According to r2SCAN, Ba6Ge2N (P21/c, monoclinic) has a volume of 37.8 Å³ per atom.
At the r2SCAN level, Ca2Mn2Si2C (C2/m) shows a Neel temperature of 656 K and a fastest magnon speed of 54 km/s.
According to r2SCAN+SOC, electrons in RbZn(HSeO3)2Br (P2/c, monoclinic) has a highest power factor over relaxation time (900 K) of 19 ×10¹⁰ W/(m K² s).
At the r2SCAN+SOC level, Li2CrVSe4 (P2/m, monoclinic) shows an orbital moments (spins along [0.39 0 1], Cr) of 0.005 μB and an orbital moments (spins along b, Cr) of 0.000 μB.
According to r2SCAN, ZrMoO5 (C2/c) has a hole Frohlich coupling of 6.76.
At the r2SCAN+rVV10 level, ordered Cs1.5K0.5HgCl4 (P-3m1, trigonal) shows a quadrupole coupling size (Hg) of 195 MHz and a highest NQR line (Hg) of 97.4 MHz.
At the r2SCAN level, ZnGa4As4S (R3m, rhombohedral) shows a rms displacement at 298 K (Zn, c) of 0.096 Å, a rms displacement at 298 K (Zn, perpendicular to c) of 0.114 Å, a rms displacement at 298 K (Ga, c) of 0.095 Å, a rms displacement at 298 K (Ga, perpendicular to c) of 0.094 Å, a rms displacement at 298 K (As, c) of 0.087 Å and a rms displacement at 298 K (As, perpendicular to c) of 0.089 Å.
At the r2SCAN level, Sc2(CN2)3 (R-3c, rhombohedral) (at 300 K) shows a lattice thermal conductivity within one 100 nm grain (c) of 6.4 W/(m K).
According to r2SCAN+SOC, MgMnPd2 (I4/mmm, tetragonal) has a magnetic anisotropy constant of -0.36 MJ/m³ and a magnetic anisotropy energy of -0.14 meV per magnetic atom.
At the r2SCAN level, Sc5Co2In2Ga (P4/mbm) shows a mean spins by Hirshfeld partitioning (Co) of 0.65 μB.
At the DD-RSH-CAM level, a Br-on-O substitution in anatase TiO2 (I41/amd, tetragonal) (remark: further charges may be stable; this method failed its lab check on such levels) shows a transition level below conduction band (+1/0) of 0.33 eV.
At the r2SCAN level, ZrIr2Pd (P4/mmm, tetragonal) shows a field gradient Vzz (Ir) of 8.53 ×10²¹ V/m² and a field gradient's asymmetry (Ir) of 0.55.
At the r2SCAN level, Hf5Zr2N2 (C2/m, monoclinic) shows a lowest plasmon of 17.23 eV.
At the GW (G₀W₀@r2SCAN) level, TlCuZrSe3 (Cmcm, orthorhombic) shows a calculated band gap of 1.10 eV.
At the r2SCAN+SOC level, YFeRh4Ga2 (P4/mmm) shows a magnetic anisotropy constant of -0.54 MJ/m³ and a magnetic anisotropy energy of -0.40 meV per magnetic atom.
At the r2SCAN with HSE06 band edges level, a Cl-on-O substitution in tetragonal scheelite LuNbO4 (in the growth that favours it most) shows a formation energy with Fermi level at valence band top (charge +1) of -1.53 eV.
At the r2SCAN level, a Fe3Si/diamond(001) Schottky junction shows an interface energy of 4.63 J/m².
At the r2SCAN+SOC level, MnPdPt4As (P4/mmm, tetragonal) shows an orbital moments (spins along a, Pt) of 0.001 μB and an orbital moments (spins along a, As) of -0.004 μB.
According to r2SCAN, Ca6Co(CN2)2N3 (P21212, orthorhombic) (at 300 K) has a frequency below which heat is carried in 100 nm grains (50%) of 94 cm-1 and a frequency below which heat is carried in 100 nm grains (90%) of 215 cm-1.
According to HSE06, CeOCl (P4/nmm, tetragonal) has a calculated least direct gap of 3.23 eV. Measurements on it find a band gap of 3.05 eV (optical).
According to r2SCAN, the 197Au Mössbauer spectrum of Pd12AuIn3 (P4/mmm) has a quadrupole splitting (Au) of 0.11 mm/s, a field gradient Vzz (Au) of 1.06 ×10²¹ V/m² and a field gradient's asymmetry (Au) of 0.00.
According to r2SCAN+rVV10, a SiO2(100) (I-42d)/tetragonal AlGaAs2(100) [zincblende (110)] stack has a work of separation of 1.26 J/m² and an interface dipole of 0.08 eV.
At the r2SCAN+SOC level, YCuOS (P4/nmm) shows a undoped conductivity over relaxation time (a, 900 K) of 5.6e-05 ×10¹⁸ per Ω m s and a undoped conductivity over relaxation time (c, 900 K) of 2e-05 ×10¹⁸ per Ω m s.
At the r2SCAN+SOC level, Mn6FeRu (Cmmm, orthorhombic) shows an orbital moments (spins along b, Fe) of 0.048 μB, an orbital moments (spins along b, Ru) of 0.004 μB, an orbital moments (spins along c, Fe) of 0.048 μB and an orbital moments (spins along c, Ru) of 0.005 μB.